First-principles data

Compound; Space group; System; Functional; Remark; Result; expt.
trigonal HfS2Se2Sn; P3m1, no. 156; -3% biaxial strain parallel to (0001); PBEsol0; -; computed smallest direct gap 2.587 eV; -
rhombohedral CdGePSb; R3m, no. 160; -; DFT (PBEsol); -; "lattice constant a 4.150 angstrom; c lattice constant 21.57 angstrom; density ρ 5.229 g/cm3; mean nearest-neighbour distance 2.535 angstrom"; -
monoclinic PbSi5; C2/m, no. 12; +2% biaxial strain parallel to (010); DFT (PBEsol); -; average volume per atom 23 Å³ per atom; -
monoclinic C2Nb2TaV; Cm, no. 8; -; DFT (PBE); -; "lattice constant a 11.02 angstrom; cell length b 3.097 angstrom; c lattice constant 5.295 angstrom; density ρ 9.142 g/cm3; mean nearest-neighbour distance 2.124 angstrom; β angle of the conventional unit cell 117.4 degrees"; -
tetragonal EuPr4Tl2Zn; I4/mcm, no. 140; -; PBE+U; -; "lattice constant a 12.70 angstrom; c lattice constant 6.212 angstrom"; -
rhombohedral AgBrClNa; R3m, no. 160; -; RPBE; -; "elastic stiffness coefficient c13 17.30 GPa; elastic stiffness coefficient c33 30.41 GPa; elastic stiffness coefficient c44 4.21 GPa"; -
tetragonal PtRh; P4/mmm, no. 123; -1.6% biaxial strain parallel to (110); DFT (PBEsol); -; "density of states within about 0.2 eV of the Fermi energy 1.670 states/eV per atom; strain energy per atom 9.492 meV/atom; half-trace of the in-plane stress tensor (compression negative) -7.046 GPa"; -
SrAuSi3; I4mm; +2.25% biaxial strain in the (001) plane, other dimensions held; DFT (PBEsol); -; lowest optical phonon frequency at Γ (imaginary shown as negative) 95.66 cm-1; -
AgBr6Cs2Sb double perovskite; Fm-3m, no. 225; -2% biaxial strain parallel to (001); DFT-LDA; -; computed VBM–CBM gap 0.4 eV; unstrained AgBr6Cs2Sb (double perovskite, Fm-3m): band gap = 1.64 eV (indirect)
SrZrO3; P4mm; -; DFT (PBEsol); -; static dielectric constant ε0 75; SrZrO3 (Pnma): static permittivity = 31 (ceramic, at 9 GHz, wet-process (coprecipitated) powder)
rutile SnO2; P42/mnm; -1.5% uniaxial strain along [100]; SevenNet-l3i5 (machine-learned potential); -; "strain energy per atom 0.969 meV/atom; uniaxial stress σ (positive in tension) -1.626 GPa"; -
BaSrTi2O6; Amm2; -0.5% uniaxial strain along [100]; DFT (PBEsol); -; first-shell Ba bond distance (max.) 2.869 angstrom; -
rhombohedral InO4ScZn; R3m, no. 160; -2% [11-20] uniaxial strain; DFT-LDA; -; "lattice constant a 3.383 angstrom; c lattice constant 26.20 angstrom; density ρ 5.637 g/cm3; mean nearest-neighbour distance 2.003 angstrom; distance from scandium to the closest atom in its first coordination shell 1.936 angstrom; first-shell Sc bond distance (max.) 2.116 angstrom"; -
trigonal MgO2Zn; P3m1, no. 156; -2% [0001] uniaxial strain; HSE06@PBE; -; computed smallest direct gap 3.513 eV; MgO2Zn (alloy, P63mc): band gap = 4.5 eV (film)
Sc3InN4; P4/mmm; -1% uniaxial strain along [100]; PET-MAD-S 1.6 (machine-learned potential); -; "strain energy per atom 1.331 meV/atom; uniaxial stress σ (positive in tension) -3.690 GPa"; -
rhombohedral CdPbSeTe; R3m, no. 160; -; PET-OMat-S (machine-learned potential); without LO-TO splitting; highest phonon wavenumber at q = 0 (without LO–TO splitting) 126 cm-1; -